Simulation summary

Task: estimate the DFT (r2SCAN) result for cubic zinc thiochromite in Fd-3m, no. 227 (in the CdCr₂S₄ lattice).
Answer: magnetic moment per atom 0.86 Bohr magnetons per atom
In experiments on unstrained ZnCr2S4 (Fd-3m), the saturation moment per atom is 0.8571 μB (single crystal, in a saturating field, 1.5 K, pulsed-field magnetisation).

Task: estimate the DFT (LDA) result for CsCl-type CdTm.
Answer: magnetic moment per atom 0.61 Bohr magnetons per atom